DFT results

Compound & Space group & Case & Method & Remark & Computed band gap [eV] & experiment \\
\hline
alpha-NbO$_{2}$ & I4$_{1}$/a & - & HSEsol & - & 1.40 & band gap = 0.88 eV \\
Ba2V4Te3O18 & C2/c & - & BEEF-vdW & it relaxed far from the starting structure & 2.90 & - \\
RbY(TeO$_{3}$)$_{2}$ & Pnma & - & HSEsol & - & 4.20 & - \\
benitoite-type BaTiSi$_{3}$O$_{9}$ & - & - & BEEF-vdW & - & 3.07 & - \\
Bi$_{2}$Mo$_{2}$O$_{9}$ & P2$_{1}$/c & - & RPBE & - & 3.05 & optical gap = 2.7 eV (direct transition assumed, diffuse reflectance Tauc plot) \\
α-Zn$_{3}$P$_{2}$ & P4$_{2}$/nmc & - & PBE0 & - & 1.78 & band gap = 1.5 eV (300 K, direct) \\
ZnS2 & Pa-3 & on the r2SCAN structure & LAK & - & 2.20 & band gap = 2.7 eV \\
BeTe & F$\bar{4}$3m & on the r2SCAN structure & HISS & - & 2.96 & band gap = 2.8 eV (indirect) \\
antifluorite Li2Se & Fm-3m & - & PBE+D3 & - & 2.91 & - \\
NaInO$_{2}$ & R$\bar{3}$m & on the r2SCAN structure & QSGW with the vertex & - & 5.06 & band gap = 3.9 eV (rhombohedral delafossite, powder, diffuse reflectance spectroscopy) \\
orthorhombic SiS$_{2}$ & - & - & PBE0 & - & 5.01 & - \\
AlCl3 & No. 12 & - & HSE06 & - & 6.93 & - \\
CsSbSe$_{2}$ & P2$_{1}$/c & - & r2SCANh & - & 2.10 & - \\
B1 RbCl & - & on the r2SCAN+rVV10 structure & HISS & - & 7.02 & band gap = 8.5 eV (NaCl structure) \\
CsPbI2Br & Pnma & on the r2SCAN+rVV10 structure & G0W0@r2SCAN, plus r2SCAN's shift by spin-orbit coupling & - & 2.16 & - \\
CsSnI$_{3}$ & Pnma & on the r2SCAN+rVV10 structure & HSE06 with spin-orbit coupling & it relaxed far from the starting structure & 0.72 & - \\